First-principles data

Ga3AlN4 [Pm], at 5 GPa by GFN1-xTB (tight binding) → volume 12.2 Å³ per atom
NaCl-type PSn by MACE-MPA-0 (machine-learned potential) → volume 21.4 Å³ per atom
tetragonal NbO6Sr2Ti [P4/mmm], +0.5% isotropic strain within the (001) plane by PBEsol → volume 12.5 Å³ per atom
monoclinic HfPtS4 [P2/m] by SevenNet-0+D3(BJ) (machine-learned potential) → volume 18.8 Å³ per atom
trigonal Ge3Si2Sn [P3m1], -1.6% isotropic strain within the (11-20) plane by PBE → volume 24.0 Å³ per atom
rhombohedral ordered SnS0.4Se0.6 [R-3m] by CHGNet 0.3.0 (machine-learned potential) → volume 26.7 Å³ per atom
monoclinic GeO8Si2W [C2/m], +0.5% [010] uniaxial strain by PET-OMat-S (machine-learned potential) → volume 9.5 Å³ per atom
orthorhombic ordered Sc0.75Al0.25N [Cmmm], -1% [001] uniaxial strain by r²SCAN → volume 10.6 Å³ per atom
PbSn4SeTe4 [I4/mmm], +2% biaxial strain in the (001) plane by LDA → volume 31.0 Å³ per atom
Hf3Zr2N5 [C2/m], -2.4% uniaxial strain along [001] by SevenNet-0 (machine-learned potential) → volume 11.8 Å³ per atom
rhombohedral O6PbY2Zr [R32] by MACE-MPA-0+D3(BJ) (machine-learned potential) → volume 14.9 Å³ per atom
tetragonal Au2LiNaSe2 [P4mm] by PET-OMat-S (machine-learned potential) → volume 21.0 Å³ per atom
hexagonal Al3LaLi2 [P6/mmm] by MACE-MPA-0 (machine-learned potential) → volume 19.4 Å³ per atom
GeTe [P-6m2] by PBE → volume 27.4 Å³ per atom [experimental value: GeTe (Fm-3m): volume = 27.27 Å³/atom (diffraction)]
tetragonal CuGe2O6Zn3 [P4mm] by rev-vdW-DF2 → volume 13.8 Å³ per atom
tetragonal ordered AlAs0.5P0.5 [P-4m2] by r²SCAN → volume 21.6 Å³ per atom
BiAlO3 [R3m] by SevenNet-l3i5 (machine-learned potential) → volume 11.5 Å³ per atom
Cd3F2Br2Cl2 [Fmmm] by r²SCAN → volume 28.6 Å³ per atom
tetragonal CoNi9Pt2 [P4/mmm] by EAM (force field) → volume 11.3 Å³ per atom
orthorhombic CoPW [Pnma] by PBEsol → volume 11.9 Å³ per atom
tetragonal O6SnSr2Ti [I4/m], +1.6% [001] uniaxial strain by PBEsol → volume 12.6 Å³ per atom
tetragonal CSi7 [P-4m2] by LDA → volume 17.0 Å³ per atom
cubic Ir [Fd-3m] by CHGNet 0.3.0 (machine-learned potential) → volume 15.7 Å³ per atom [experimental value: Ir (Fm-3m): volume = 14.15 Å³/atom (diffraction)]
tetragonal BN3ScY [I4mm] by LDA → volume 11.3 Å³ per atom
rhombohedral AgO3Ta [R-3c], -1.5% [0001] uniaxial strain by revTPSS → volume 12.1 Å³ per atom [experimental value: unstrained AgO3Ta (R3c): volume = 12.10 Å³/atom (diffraction)]
pyrochlore Lu2Zr2O7 [Fd-3m] by r2SCAN+rVV10 → volume 12.7 Å³ per atom
fluorite-type H2Ti by PBEsol → volume 7.0 Å³ per atom [experimental value: volume = 7.25 Å³/atom (diffraction)]
Ti3CN2 [Immm], +1.2% biaxial strain in the (010) plane by r²SCAN → volume 9.9 Å³ per atom
Ag2CdVF7 [Imma] by PBE+U → volume 15.6 Å³ per atom
ilmenite-type GeMnO3 [R-3], +2% [0001] uniaxial strain by PBEsol → volume 10.6 Å³ per atom [experimental value: unstrained GeMnO3 (Pbca): volume = 12.20 Å³/atom (diffraction)]
HfTe2 [Fd-3m] by r²SCAN → volume 32.0 Å³ per atom
orthorhombic Au2CdLiPt4 [Pmmm], +2.4% isotropic strain within the (001) plane by PBE → volume 16.6 Å³ per atom